{"compound": "SnCdPAs", "space_group": "#1", "system": "neutral P-site vacancy (V_P), 32-atom host supercell", "method": "revPBE0", "remark": "doubtful: a hybrid seldom loses a moment, so this one has probably kept a false state from its start", "calculated largest gap near EF [eV]": 0.442, "calculated energy of the lowest unoccupied state relative to the highest occupied state [eV]": 0.000, "M_tot per cell [μ_B]": 0.000, "largest single-site spin moment (m_max) [μ_B]": 0.000}
{"compound": "Sc4P3N", "space_group": "Pm-3m", "method": "DFT-r2SCAN", "enthalpy of formation [eV per atom]": -1.55}
{"compound": "Ga₂AgPd₆", "space_group": "#69", "method": "SCAN+rVV10", "electronic DOS in a window of about ±0.4 eV centered on the Fermi energy [states/eV per atom]": 0.353}
{"compound": "zinc-blende gallium(III) arsenide", "space_group": "#216", "system": "Ta dopant on a Ga site (Ta_Ga), 1/16 substitution", "method": "DFT-r2SCAN", "calculated largest gap near EF [eV]": 0.537, "calculated energy of the lowest unoccupied state relative to the highest occupied state [eV]": 0.445, "expt.": "undoped GaAs (zincblende, F-43m): band gap 1.42 eV (300 K, spectroscopic ellipsometry)"}
{"compound": "PdHf₆As₂", "space_group": "#157", "system": "Zr dopant on a Hf site (Zr_Hf) (4-fold site), 1/18 substitution", "method": "DFT-HSE06", "electronic DOS in a window of about ±0.4 eV centered on the Fermi energy [states/eV per atom]": 0.443}
{"compound": "NiAu4Cu5", "space_group": "P4/mmm", "system": "(110) surface, 8.2 Å film", "method": "AM05", "remark": "doubtful: it includes the strain energy of another functional's geometry", "specific surface energy [J/m²]": 1.74}
{"compound": "SnAg₅Se₆", "space_group": "#12", "system": "neutral Se on the Ag site (Se_Ag) (site 2 of 3), 36-atom host supercell, chemical potentials taken from the elemental phases", "method": "DFT-HSE06", "remark": "doubtful: it includes the strain energy of another functional's geometry", "energy of formation [eV]": 0.32}
{"compound": "ZnCdMg₆O₈", "space_group": "#12", "system": "N dopant on an O site (N_O) (site 3 of 4), 6.25% N-doped", "method": "DFT-PBEsol", "M_tot per cell [μ_B]": 1, "largest single-site spin moment (m_max) [μ_B]": 0.503}
{"compound": "Mo₆Ta₅Zr", "space_group": "#71", "method": "DFT-PBEsol", "bulk modulus B0 [GPa]": 230}
{"compound": "(010) Sn₃CuNi₃ surface", "space_group": "#8", "system": "8.1 Å thin film", "method": "DFT-HSE06", "work function Φ [eV]": 4.44}
{"compound": "VTi₂HfN₄", "space_group": "#99", "system": "neutral N-site vacancy (v_N) (next to 1 Hf, 1 Ti and 4 V), 32-atom host supercell, chemical potentials taken from the elemental phases", "method": "DFT-HSE06", "remark": "doubtful: it includes the strain energy of another functional's geometry", "energy of formation [eV]": 1.40}
{"compound": "SrBa₃O₈", "space_group": "#71", "method": "DFT-HSE06", "volumetric mass density [g/cm^3]": 5.445, "average nearest-neighbor distance [Å]": 1.864, "lattice constant a [Å]": 5.297, "b-axis lattice constant [Å]": 6.828, "unit cell dimension c [Å]": 10.58, "average distance from Ba to its 10 nearest neighbors [Å]": 2.751}
{"compound": "MoW₂Ta₃", "space_group": "#123", "method": "N12", "electronic DOS in a window of about ±0.4 eV centered on the Fermi energy [states/eV per atom]": 0.765}
{"compound": "Ruddlesden-Popper Ba2ZrO4", "space_group": "I4/mmm", "system": "Rh substituting for Zr, 1 in 5", "method": "DFT-PBEsol", "lattice constant a [Å]": 4.130, "unit cell dimension c [Å]": 13.29, "mean dopant-site bond length (CN = 6) [Å]": 2.011, "atomic volume change ΔΩ/Ω0 [%]": -2.257}
{"compound": "YGaI", "space_group": "P-3m1", "system": "sheet, 1 layer", "method": "r2SCAN+D3(BJ)", "cleavage energy Ecl [J/m²]": 0.25}
{"compound": "(100) Ga₂PdPtCa surface", "space_group": "#129", "system": "8.2 Å thin film", "method": "HISS", "electronic DOS in a window of about ±0.2 eV centered on the Fermi energy [states/eV per atom]": 0.347}
{"compound": "Ir₃MnLa₂P₄", "space_group": "#115", "system": "Ti dopant on a Mn site (Ti_Mn), 1/4 substitution", "method": "PBEsol+DMFT", "largest paramagnetic-state d-shell local moment at long times [μ_B]": 3.115, "max. instantaneous d moment [μ_B]": 3.362}
{"compound": "InRh₂Mg", "space_group": "#123", "system": "neutral In on the Mg site (In_Mg), 32-atom host supercell, chemical potentials taken from the elemental phases", "method": "DFT-r2SCAN", "energy of formation [eV]": -0.06}
{"compound": "niobium subcarbide (Nb₂C)", "space_group": "#164", "system": "O dopant on a C site (O_C), 1/9 substitution", "method": "BEEF-vdW", "electronic DOS in a window of about ±0.4 eV centered on the Fermi energy [states/eV per atom]": 0.467}
{"compound": "chalcopyrite CuGaS2", "space_group": "I-42d", "system": "P substituting for Ga, 1 in 8", "method": "DFT-r2SCAN", "ΔE_sub [eV]": 3.41}
{"compound": "VCr3", "space_group": "P4/mmm", "system": "Nb substituting for V, 1 in 8", "method": "HSEsol", "electronic DOS in a window of about ±0.4 eV centered on the Fermi energy [states/eV per atom]": 0.431}
{"compound": "Sn₂GeSe₆", "space_group": "#12", "system": "sheet, 2-layer-thick film", "method": "r2SCAN+D3(BJ)", "conduction band minimum below the vacuum level [eV]": 5.52}
{"compound": "SnGaRu₂Sc₄", "space_group": "#166", "system": "neutral Sc-site vacancy (V_Sc) (next to 1 Ga, 4 Ru, 6 Sc and 3 Sn), 32-atom host supercell, chemical potentials taken from the elemental phases", "method": "DFT-r2SCAN", "energy of formation [eV]": 1.78}
{"compound": "(101) RhLaSb₂ surface", "space_group": "#129", "system": "12.0 Å thin film", "method": "HSEsol", "remark": "doubtful: it includes the strain energy of another functional's geometry", "specific surface energy [J/m²]": 0.79}